Simulation summary

| formula | symmetry | method | result | expt. |
|---|---|---|---|---|
| F6MnPb | No. 148 | hybrid DFT (HSE06) | largest atomic magnetic moment 2.53 μB; magnetization 0.00 T | - |
| CaCl2·6H2O | P321 | r²SCAN+D3 | density ρ 1.79 g/cm³; energy above the convex hull of competing phases -2 meV per atom | density 1.712 g/cm³ |
| Sb2SeTe2 | No. 166 | r²SCAN+D4 | density ρ 6.19 g/cm³; energy above the convex hull of competing phases 37 meV per atom | - |
| Sr2MnMoO6 | I4/mmm | DFT (r2SCAN) | cell volume per atom 12.2 Å3/atom | Sr2MnMoO6 (P21/c): volume 12.81 Å³/atom (diffraction) |